Computed values

compound  symmetry  system  theory  result  expt.
Kr  Fm-3m  -  HSE06+D3  cell length a 6.021 angstrom; density 2.551 g cm⁻³; average nearest-neighbour interatomic distance 4.257 angstrom; minimum nearest-neighbour distance for Kr 4.257 angstrom  a = 5.69 Å (fcc); Kr (fcc, Fm-3m): density = 3000 kg/m³
PdNiSn4  P4/mmm  -  r2SCAN  cell length a 4.474 angstrom; c lattice constant 6.426 angstrom; density 8.262 g cm⁻³; average nearest-neighbour interatomic distance 2.732 angstrom; smallest first-neighbour distance of tin 2.721 angstrom; maximum first-shell Sn–neighbour separation r_max 3.328 angstrom  -
Ge2Ga2Te5  P-3m1  (0001) biaxial strain, ε = -0.5%  r2SCAN+rVV10  cell length a 4.063 angstrom; c lattice constant 16.84 angstrom; density 6.364 g cm⁻³; average nearest-neighbour interatomic distance 2.809 angstrom; smallest first-neighbour distance of germanium 2.876 angstrom; maximum first-shell Ge–neighbour separation r_max 2.944 angstrom  -
Ca3YPt4  I4/mmm  -1.5% uniaxial strain along [001]  r2SCAN  cell length a 4.933 angstrom; c lattice constant 13.67 angstrom; density 9.877 g cm⁻³; average nearest-neighbour interatomic distance 2.978 angstrom; smallest first-neighbour distance of calcium 2.966 angstrom; maximum first-shell Ca–neighbour separation r_max 3.489 angstrom  -
ScTi4In5  P4/mmm  -  PBEsol  cell length a 2.993 angstrom; c lattice constant 21.18 angstrom; density 7.094 g cm⁻³; average nearest-neighbour interatomic distance 2.968 angstrom  -
TaNb2WSe8  Imm2  -  r2SCAN+rVV10  cell length a 3.426 angstrom; lattice parameter b 25.57 angstrom; c lattice constant 5.942 angstrom; density 7.545 g cm⁻³; average nearest-neighbour interatomic distance 2.575 angstrom  -
CaAg6Ge2  P4/mmm  +2% biaxial strain in the (001) plane  r2SCAN  cell length a 4.439 angstrom; c lattice constant 8.863 angstrom; density 7.917 g cm⁻³; average nearest-neighbour interatomic distance 2.717 angstrom; smallest first-neighbour distance of silver 2.626 angstrom; maximum first-shell Ag–neighbour separation r_max 3.221 angstrom  -
beta-acetonitrile (C2H3N)  Cmc21  at 2 GPa  HSE06+D3  cell length a 5.676 angstrom; lattice parameter b 5.011 angstrom; c lattice constant 7.420 angstrom; density 1.292 g cm⁻³; average nearest-neighbour interatomic distance 1.111 angstrom; smallest first-neighbour distance of nitrogen 1.154 angstrom  C2H3N (Cmc21): a = 6.187, b = 5.282, c = 7.887 Å (206 K, diffraction, on the paper's own axes)
Bi2Si2O7  C2/m  (001) biaxial strain, ε = +0.5%  HSE06  cell length a 7.104 angstrom; lattice parameter b 9.395 angstrom; c lattice constant 4.689 angstrom; density 6.325 g cm⁻³; average nearest-neighbour interatomic distance 1.750 angstrom; smallest first-neighbour distance of silicon 1.625 angstrom  -
Fe2PtPd2Ni2  C2/m  -  PBEsol  cell length a 8.198 angstrom; lattice parameter b 3.748 angstrom; c lattice constant 5.879 angstrom; density 11.87 g cm⁻³; average nearest-neighbour interatomic distance 2.515 angstrom; β (conventional cell) 99.53 °  -
SrLa3Mg4  P4/mmm  -  r2SCAN  cell length a 5.715 angstrom; c lattice constant 8.029 angstrom; density 3.810 g cm⁻³; average nearest-neighbour interatomic distance 3.473 angstrom  -
TeS2  P2_12_12_1  -  r2SCAN+D3(BJ)  cell length a 5.356 angstrom; lattice parameter b 6.277 angstrom; c lattice constant 9.924 angstrom; density 3.817 g cm⁻³; average nearest-neighbour interatomic distance 2.345 angstrom; minimum nearest-neighbour distance for Te 2.281 angstrom  -
Co5Ga6  Immm  -  r2SCAN  cell length a 4.016 angstrom; lattice parameter b 5.576 angstrom; c lattice constant 12.04 angstrom; density 8.787 g cm⁻³; average nearest-neighbour interatomic distance 2.431 angstrom; smallest first-neighbour distance of gallium 2.420 angstrom  -
Ba2ScTaO6  P4/mmm  -  PBEsol  cell length a 4.085 angstrom; c lattice constant 8.278 angstrom; density 7.172 g cm⁻³; average nearest-neighbour interatomic distance 2.163 angstrom; smallest first-neighbour distance of oxygen 1.949 angstrom; maximum first-shell O–neighbour separation r_max 2.190 angstrom  -
Ag3HfF7  Cm  under uniaxial strain of +2.4% in the [100] direction  r2SCAN  cell length a 7.899 angstrom; lattice parameter b 7.409 angstrom; c lattice constant 6.269 angstrom; density 6.700 g cm⁻³; average nearest-neighbour interatomic distance 2.132 angstrom; smallest first-neighbour distance of silver 2.318 angstrom  -
GdScSi  I4/mmm  (001) biaxial strain, ε = +4.5%  PBEsol  cell length a 4.355 angstrom; c lattice constant 15.14 angstrom; density 5.329 g cm⁻³; average nearest-neighbour interatomic distance 2.926 angstrom; smallest first-neighbour distance of gadolinium 3.003 angstrom; maximum first-shell Gd–neighbour separation r_max 3.175 angstrom  unstrained GdScSi (I4/mmm): a = 4.234, c = 15.443 Å (powder X-ray diffraction)